{"formula": "ordered In0.75Al0.25As", "sg": "Amm2", "case": "Pb_In defect (site 1 of 2), 1 in 12", "xc": "DFT-HSE06", "calculated widest gap in the density of states around EF [eV]": 0.334, "calculated highest occupied to lowest unoccupied eigenvalue gap [eV]": 0.000}
{"formula": "Sn2O3 (tin sesquioxide)", "sg": "C2/m", "xc": "rVV10", "cell volume per atom [Å^3/atom]": 16.1}
{"formula": "(1 1 0) ScZrRuCo surface", "sg": "P4mm", "case": "9.0 Å film", "xc": "DFT-HSE06", "remark": "doubtful: it includes the strain energy of another functional's geometry", "γ_surf [J/m2]": 2.20}
{"formula": "GaTaO4 (gallium tantalate)", "sg": "Pbcn", "case": "(0 1 0)-oriented surface, 17.4 Å film", "xc": "HISS", "calculated bandgap [eV]": 5.50, "experiment": "bulk GaTaO4 (P2/c): band gap 4.61 eV (powder, diffuse reflectance)"}
{"formula": "FeB", "sg": "Cmcm", "xc": "PBEsol+DMFT", "maximum dynamically screened moment of a d shell in the paramagnetic state [μ_B]": 1.003, "maximum equal-time d-shell moment [μ_B]": 1.930}
{"formula": "Ba2AuCu", "sg": "Amm2", "case": "neutral V_Au defect, 24-atom cell, from the pure elements", "xc": "DFT-HSE06", "remark": "doubtful: it includes the strain energy of another functional's geometry", "E_form [eV]": 1.67}
{"formula": "PdTeO3", "sg": "P2_1/m", "case": "H_O defect (3-fold site), 1 in 18", "xc": "r2SCAN+rVV10", "total magnetic moment per cell [μ_B]": 1, "largest local spin magnetic moment μ_spin [μ_B]": 0.293}
{"formula": "(10-10) ZrNi3Zn2 surface", "sg": "P-3m1", "case": "7.2 Å film", "xc": "MACE-MPA-0 (machine-learned potential)", "γ_surf [J/m2]": 1.64}
{"formula": "Sr2IrZn", "sg": "R3m", "case": "neutral Sr_i defect, 28-atom cell, from the pure elements", "xc": "SG4", "remark": "doubtful: it includes the strain energy of another functional's geometry", "E_form [eV]": 1.56}
{"formula": "Ga5AlSb6", "sg": "Pmm2", "case": "neutral V_Sb defect (site 1 of 4), 24-atom cell", "xc": "DFT-r2SCAN", "mean outward NN displacement Δr around the defect [Å]": -0.145, "maximum host-atom displacement [Å]": 0.621}
{"formula": "Zr2Nb2CN3", "sg": "R3m", "xc": "DFT-r2SCAN", "N(E) within ~0.2 eV of EF [states/eV per atom]": 0.316}
{"formula": "LiBaP", "sg": "P6_3/mmc", "case": "neutral F_i defect, 24-atom cell, from the pure elements", "xc": "DFT-r2SCAN", "E_form [eV]": -3.93}
{"formula": "SrAgAl6", "sg": "P4/mmm", "case": "neutral V_Ag defect, 32-atom cell", "xc": "rSCAN", "N(E) within ~0.4 eV of EF [states/eV per atom]": 0.276}
{"formula": "(1 0 0) RuZn3 surface", "sg": "I4/mmm", "case": "3.7 Å film", "xc": "DFT (LDA)", "calculated bandgap [eV]": 0.00}
{"formula": "Ba2Hf3O8", "sg": "C2/m", "xc": "DFT-HSE06", "calculated bandgap [eV]": 5.75}
{"formula": "Sr2Zn3Al4Si", "sg": "P-4m2", "case": "neutral Al vacancy (site 1 of 3), 30-atom cell, from the pure elements", "xc": "AM05", "remark": "doubtful: it includes the strain energy of another functional's geometry", "E_form [eV]": 1.94}
{"formula": "Ni2Cu4Al9", "sg": "P-3m1", "case": "neutral Al-on-Cu antisite (next to 8 Al and 3 Cu), 45-atom cell", "xc": "DFT-r2SCAN", "mean outward NN displacement Δr around the defect [Å]": 0.052, "maximum host-atom displacement [Å]": 0.128}
{"formula": "In2S3", "sg": "R-3c", "xc": "DFT-PBEsol", "calculated bandgap [eV]": 0.45, "experiment": "In2S3 (I41/amd): band gap 1.96 eV"}
{"formula": "Sn4Ge4Se3STe4", "sg": "Cm", "xc": "DFT-HSE06", "remark": "doubtful: it includes the strain energy of another functional's geometry", "mixing energy relative to SnGeSTe and SnGeSeTe in the Pm structure [meV atom⁻¹]": 2.088}
{"formula": "(0 1 0) Ag3InSn2 surface", "sg": "Cmcm", "case": "12.8 Å film", "xc": "DFT-HSE06", "remark": "doubtful", "N(E) within ~0.2 eV of EF [states/eV per atom]": 0.278}
{"formula": "L12 CrPt3", "sg": "Pm-3m", "case": "Sn substituting for Pt, 1 in 24", "xc": "DFT-PBEsol", "length of lattice vector a [Å]": 3.879, "average bond length at the dopant site (12 nearest neighbors) [Å]": 2.772, "relative change in volume per atom [%]": 1.333}
{"formula": "LaNiGe", "sg": "P4/nmm", "case": "neutral La_i defect, 24-atom cell, from the pure elements", "xc": "PET-MAD-S 1.6 (machine-learned potential)", "E_form [eV]": 2.37}
{"formula": "ordered FeGa0.2Al0.8", "sg": "P4/mmm", "xc": "MACE-MPA-0 (machine-learned potential)", "Hill shear modulus [GPa]": 79.20, "VRH Young's modulus [GPa]": 198.0, "single-crystal elastic constant C11 [GPa]": 181.0, "single-crystal elastic constant C12 [GPa]": 110.6, "single-crystal elastic constant C13 [GPa]": 106.7, "single-crystal elastic constant C33 [GPa]": 178.6}
{"formula": "Zr2Pt3Se10", "sg": "C2/m", "case": "atomically thin sheet, 1 layer", "xc": "SG4", "remark": "doubtful: it includes the strain energy of another functional's geometry", "ΔEf [eV atom⁻¹]": -0.74}
{"formula": "YNiSn", "sg": "P31m", "case": "In_Sn defect, 1 in 9", "xc": "OFR2", "remark": "doubtful: it includes the strain energy of another functional's geometry", "substitutional energy [eV]": 0.43}
{"formula": "Al4ZrSiO10", "sg": "Amm2", "xc": "MACE-MPA-0 (machine-learned potential)", "highest Gamma-point phonon wavenumber of the calculated cell [cm-1]": 902.3}
{"formula": "(10-10) Ta2Fe3Ga surface", "sg": "P6_3/mmc", "case": "12.5 Å film", "xc": "DFT-PBEsol", "γ_surf [J/m2]": 3.33}
{"formula": "(1 0 0) AcZnPO surface", "sg": "P4/nmm", "case": "6.1 Å film", "xc": "DFT-PBEsol", "valence band maximum below the vacuum level [eV]": 3.77}
{"formula": "Li2FeBr4", "sg": "Cmmm", "case": "neutral V_Br defect (4-fold site), 28-atom cell, from the pure elements", "xc": "r2SCAN+rVV10", "remark": "doubtful: the run may have ended in a false, metastable or unconverged electronic or spin state", "E_form [eV]": 3.40}
{"formula": "Nb2CSi", "sg": "P63/mmc", "xc": "DFT-HSE06", "calculated bandgap [eV]": 0.00}
{"formula": "(1 0 0) Cd5S3SeTe surface", "sg": "Imm2", "case": "8.5 Å film", "xc": "DFT-HSE06", "EA [eV]": 3.95}
{"formula": "Ba3Hf2ZrO9", "sg": "P-3m1", "case": "S_O defect (next to 1 Hf and 1 Zr), 1 in 18", "xc": "N12-SX", "calculated widest gap in the density of states around EF [eV]": 3.739, "calculated highest occupied to lowest unoccupied eigenvalue gap [eV]": 3.739}